AgHgPS4 (Pc): theory against experiment

Band gap
- measured: 2.63 eV (optical band gap)
- calculated, PBEsol+D3(BJ): 1.45 eV
- calculated, r²SCAN: 1.85 eV
- calculated, GGA-PBEsol: 1.42 eV
- calculated, B3PW91: 2.89 eV
- calculated, r2SCAN+SOC: 1.85 eV
- calculated, HSE: 2.53 eV
- calculated, TASK: 2.36 eV
- calculated, DFT-LDA: 1.60 eV
- calculated, rMS-RPBEl: 1.83 eV